Formula  Symmetry  System  measured  Theory  Remark  Result
GeSiSn₂  No. 129  -  -  r2SCAN meta-GGA  -  magnetic moment 0.0 μB/atom
Fe₂O₅Sr  No. 12  -  -  r2SCAN+U  -  max. atomic moment 3.76 μ_B; saturation magnetization 0.12 T; spin polarization ratio at the Fermi energy (absolute value) 83 %; min(E_non-FM) − EFM -155 meV per magnetic atom
ScHgAl  F-43m  -  -  SCAN  -  calculated band gap Eg 0.2 eV
NiInO3  Cc  -  -  r2SCAN+U  -  mass per unit volume 6.59 g/cm3; decomposition energy (negative if stable) 110 meV per atom; N(EF) 0.02 per eV per atom
NO2  Pnma  (211) surface  -  r2SCAN+rVV10  -  E_surf 0.2 J/m^2
Ti2NbAl2  Pmn21  -  -  DFT (PBEsol)  -  atomic volume 16 Å³/atom
Cl₃CuSn  No. 167  (112̄3)-oriented surface  -  r2SCAN+rVV10  may be polar  E_surf 0.3 J/m^2
CuAl2PN4  Pmn21  (230) surface  -  r2SCAN meta-GGA  -  E_surf 2.0 J/m^2
AgAl₂NaS₄  No. 7  -  -  r2SCANh  -  atomic volume 22 Å³/atom
FeGeNi  No. 63  -  -  r2SCAN meta-GGA  -  atomic volume 12 Å³/atom
CrSiTe₃  No. 148  -  saturation moment per atom 0.572 μB (single crystal, 2 K, SQUID magnetometry)  r2SCAN+rVV10  -  magnetic moment 0.6 μB/atom
AsAuFe₂  No. 123  -  -  r2SCAN+rVV10  -  atomic volume 15 Å³/atom
Mn2InTiTe5  Pm  -  -  r2SCAN+rVV10  -  calculated band gap Eg 0.0 eV
BaBi₂Si  No. 2  -  -  r2SCAN meta-GGA  -  magnetic moment 0.0 μB/atom
FeGePdS₄Sn  No. 29  -  -  r2SCAN+rVV10  -  atomic volume 18 Å³/atom
half-Heusler BiLaPt  -  -  -  r2SCAN meta-GGA  -  magnetic moment 0.0 μB/atom